{"compound": "cubic GaRhNbLi", "space_group": "F-43m, #216", "method": "r²SCAN", "average electron effective mass [mₑ]": 0.29}
{"compound": "monoclinic GeSi3", "space_group": "P2/m, #10", "method": "HISS", "calculated bandgap [eV]": 0.98}
{"compound": "cubic CdPo (cadmium polonide)", "space_group": "F-43m, #216", "method": "PBEsol+SOC", "average volume per atom [Å^3/atom]": 38.0, "expt.": "volume 37.01 Å³/atom (diffraction)"}
{"compound": "tetragonal AgCoHf4", "space_group": "P4/mmm, #123", "method": "PBEsol+SOC", "density of states within about 0.2 eV of the Fermi energy [states/eV per atom]": 0.634, "largest atomic spin magnetic moment [μ_B]": 0.623, "magnitude of the largest atomic orbital magnetic moment [μ_B]": 0.045}
{"compound": "tetragonal GaAl4NAs4", "space_group": "I-4, #82", "method": "r²SCANh", "average volume per atom [Å^3/atom]": 19.4}
{"compound": "monoclinic SbS2", "space_group": "C2/m, #12", "method": "rVV10", "average volume per atom [Å^3/atom]": 24.3}
{"compound": "GeTiO4", "space_group": "Cc", "system": "-1% biaxial strain in the (100) plane", "method": "r²SCAN", "average volume per atom [Å^3/atom]": 20.0}
{"compound": "monoclinic GaFe5", "space_group": "C2/m, #12", "system": "+0.8% uniaxial strain parallel to [010]", "method": "HSE06", "net magnetization [μB per atom]": 2.34}
{"compound": "cubic Cu4RuHf", "space_group": "F-43m, #216", "method": "PBEsol", "direction-averaged ω_p [eV]": 2.564, "direction-averaged ρλ [10⁻¹⁶ Ω m²]": 16.61, "isotropic Poisson ratio (VRH)": 0.344, "longitudinal wave velocity of the polycrystalline aggregate [km/s]": 4.976, "transverse wave speed c_T in a polycrystalline solid [km/s]": 2.426, "Debye temperature from elastic wave velocities [K]": 345.9}
{"compound": "rhombohedral NaInO2 (sodium indate)", "space_group": "R-3m, #166", "method": "PBEsol", "average electron effective mass [mₑ]": 0.27}
{"compound": "cinnabar-phase cadmium telluride", "system": "+1% uniaxial strain parallel to [1-100]", "method": "HSE06", "calculated bandgap [eV]": 0.86, "expt.": "unstrained CdTe (F-43m): band gap 1.45 eV (bulk)"}
{"compound": "trigonal Pt3S2Se4", "space_group": "P-3m1, #164", "method": "HSE06+D3(BJ)", "remark": "doubtful: it relaxed to a cell whose proportions differ from the given one's by over 8%", "calculated bandgap [eV]": 0.00}